Q: What does r2SCAN0 give for a S dopant on an O site (site 5 of 5) in triclinic NaTePO5 (P-1, no. 2) (substitution level 1/20)?
A: The calculated widest gap near the Fermi level is 5.663 eV and the calculated gap between filled and empty levels is 5.663 eV.
Experiment gives undoped NaTePO5 (P-1) a band gap of 3.83 eV (powder, 298 K, UV-vis-NIR diffuse reflectance).

Task: estimate the DFT-HSE06 result for a Si dopant on an O site in scheelite-type ZrGeO4 (doped with 6.25% silicon).
Answer: calculated widest gap near the Fermi level 2.591 eV and calculated gap between filled and empty levels 2.591 eV